| Formula | Space group | Case | Theory | Remark | Result | observed |
|---|---|---|---|---|---|---|
| Ruddlesden-Popper Ba2SnO4 | - | - | HSE06 hybrid DFT | - | maximum directional lattice thermal conductivity κ_lat at T = 300 K (BTE with HSE06 force constants) 5.74 W m⁻¹ K⁻¹ | - |
| rhombohedral Al1 In1 O2 | R-3m | temperature: 300 | HSE06 hybrid DFT | metallic, and in good metals electrons carry most of the heat; the lattice part leaves out scattering by electrons, so may be too high | maximum directional lattice thermal conductivity κ_lat at T = 300 K (BTE with HSE06 force constants) 40.92 W m⁻¹ K⁻¹; κL,avg (300 K, isotopically pure, BTE, HSE06) 35.56 W m⁻¹ K⁻¹; relative contribution of four-phonon processes to the scattering of heat-carrying modes at 300 K, from the Boltzmann transport equation with HSE06 10.6 %; thermal-conductivity-weighted median phonon mean free path at 300 K from HSE06 BTE calculations 56.2 nm; lattice thermal conductivity along the a axis at 300 K from the Boltzmann transport equation with HSE06 40.92 W m⁻¹ K⁻¹; lattice thermal conductivity along the b axis at 300 K from the Boltzmann transport equation with HSE06 40.92 W m⁻¹ K⁻¹ | - |
| PbGeO3 | R-3 | - | HSE06+D3 | - | calculated Eg^dir 4.32 eV; ρ 7.43 g/cm3; energy relative to competing phases -21 meV atom⁻¹ | PbGeO3 (phase not stated): density 6.54 g/cm³ (single crystal) |
| rhombohedral Ba2 Cr1 Nb1 O6 | R-3m | - | r2SCAN meta-GGA | - | mean atomic volume 14 A^3/atom | - |
| 4Ha-NbSe2 | - | - | r2SCAN+rVV10 | the magnetic order is undecided | magnetic moment per atom 0.3 μ_B/atom | - |
| tetragonal Be1 Cd4 Te5 | I-4 | - | r2SCAN+rVV10 | - | ρ 5.74 g/cm3; energy relative to competing phases 11 meV atom⁻¹; cohesive energy 2.65 eV atom⁻¹ | - |
| orthorhombic In1 Sc1 Te3 | Cmc21 | - | r2SCAN meta-GGA | - | ρ 5.24 g/cm3; energy relative to competing phases 16 meV atom⁻¹; cohesive energy 3.58 eV atom⁻¹ | - |
| orthorhombic Pd2 Y3 Zn9 | Immm | (123) slab | r2SCAN meta-GGA | - | WF 3.9 eV | - |
| monoclinic As1 In3 Se3 | Cm | - | r2SCAN's bands fitted to HSE06's (with spin-orbit coupling) | - | Eg used (HSE06+SOC) 0.91 eV | - |
| HfTa2N | P4/nmm | - | r2SCAN meta-GGA | - | ρ 15.27 g/cm3; energy relative to competing phases 57 meV atom⁻¹; cohesive energy 7.67 eV atom⁻¹; electronic DOS g(EF) 0.57 per eV per atom | - |
| RbO3 | P21/c | (11-2) surface | r2SCAN meta-GGA | may be polar | γ_surf 0.2 J/m2 | - |
| orthorhombic As1 O3 Sc1 | Pnma | - | r2SCAN meta-GGA | - | ΔHf -2.5 eV atom⁻¹ | - |
| tetragonal Mg1 Pd1 | P4/mmm | - | anisotropic Eliashberg theory in r2SCAN | - | r2SCAN superconducting critical temperature from the anisotropic Eliashberg equations 0.0 K | - |
| CaZn7O8 | P3m1 | - | HSE06 hybrid DFT | - | calculated VBM–CBM gap 2.8 eV | - |
| Cu2B2Se3S | C2 | - | r2SCAN meta-GGA | - | largest eigenvalue of κ_lat (r2SCAN, phonon BTE, T = 300 K) 7.54 W m⁻¹ K⁻¹ | - |
| tetragonal B1 Cl4 Cu1 | P-42c | - | DD-r2SCANH with spin-orbit coupling | - | calculated VBM–CBM gap 7.0 eV | - |
| rhombohedral As4 Cd1 In4 Se1 | R3m | - | r2SCAN+rVV10 | - | calculated VBM–CBM gap 0.1 eV | - |
| orthorhombic S2 Sc2 Se1 | Fddd | - | HSE06 hybrid DFT | - | ΔHf -2.1 eV atom⁻¹ | - |
| monoclinic Li3 O4 Ta1 | P2/c | - | r2SCANh | - | calculated VBM–CBM gap 6.0 eV | Li3 O4 Ta1 (alloy, Fm-3m): band gap 4.65 eV |
| rhombohedral Cd1 Ga1 Sb1 Te1 | R3m | - | Boltzmann equation in the hybrid HSE06 | - | coherence (tunnelling) conductivity normalised to total κL at 300 K (HSE06 + BTE) 0.42 %; highest-to-lowest directional ratio of lattice thermal conductivity κl at 300 K obtained by solving the BTE with HSE06 1.30; min. principal κL (300 K, BTE, HSE06) 6.79 W m⁻¹ K⁻¹; avg. phonon linewidth/frequency (300 K, BTE, HSE06) 0.97 %; Tr(κph)/3 at 300 K at the HSE06 level 8.16 W m⁻¹ K⁻¹ | - |
| trigonal Fe1 Ge3 Mn4 | P-31m | - | r2SCAN meta-GGA | - | mean atomic volume 14 A^3/atom | - |
| monoclinic Li2 Mn1 O4 Sn1 | Pc | - | r2SCAN meta-GGA | - | largest site-resolved magnetic moment 3.96 Bohr magnetons; saturation magnetization 0.00 T; energy of the lowest non-ferromagnetic order relative to the ferromagnetic state -3 meV per magnetic atom | - |
| orthorhombic La1 O3 | Cmcm | - | harmonic phonons (r2SCAN, with PBEsol's Born charges) | - | r2SCAN-calculated energy of zero-point motion 58.9 meV atom⁻¹; maximum phonon energy ħω_max (r²SCAN) 1229 cm^-1; lowest phonon frequency at cell-doubling wave vectors from r2SCAN (negative values denote imaginary modes) 22 cm^-1; edge wavenumber ratio ν_high/ν_low for the first gap in the r2SCAN lattice vibration spectrum (1 in the absence of a gap) 1.23; CV per unit volume at 298 K (r²SCAN, harmonic) 2.497 MJ/(m³·K) | - |
| monoclinic Bi1 S6 Sc3 | P21/m | - | r2SCAN+rVV10 | - | mean atomic volume 21 A^3/atom | - |
| ZnAlPSe | Pca21 | - | HSE06 hybrid DFT | - | calculated VBM–CBM gap 3.1 eV | - |
| spinel MgMn2O4 | I41/amd | - | r2SCAN+U | - | B0 145 GPa | MgMn2O4 (tetragonal spinel, I41/amd): bulk modulus 155.1 GPa (high-pressure synchrotron powder XRD) |
| monoclinic Ag1 La4 Te3 | P2/c | - | Boltzmann equation in r2SCAN | - | mean phonon Γ/ω (r2SCAN, 300 K) 0.8 % | - |
| rhombohedral Al2 Cu1 Li5 | R3m | - | r2SCAN meta-GGA | - | ρ 2.10 g/cm3; energy relative to competing phases 45 meV atom⁻¹; cohesive energy 2.48 eV atom⁻¹; electronic DOS g(EF) 0.36 per eV per atom | - |
| tetragonal As2 Bi1 Ho1 O8 | I-4m2 | - | HSE06 hybrid DFT | 4f moments left out | magnetic moment per atom 0.0 μ_B/atom | - |
| Ba4InTaO8 | Cmmm | - | r2SCAN meta-GGA | - | mean atomic volume 17 A^3/atom | - |
| rhombohedral Na8 Sn3 | R-3m | - | r2SCAN meta-GGA | - | mean atomic volume 27 A^3/atom | - |
| anatase TiO2 | I41/amd | - | r2SCAN meta-GGA | - | modulus of rigidity (G) 62 GPa; modulus of elasticity 168 GPa | TiO2 (phase not stated): shear modulus 111 GPa, Young's modulus 282 GPa (ceramic, 298 K, extrapolated to zero porosity) |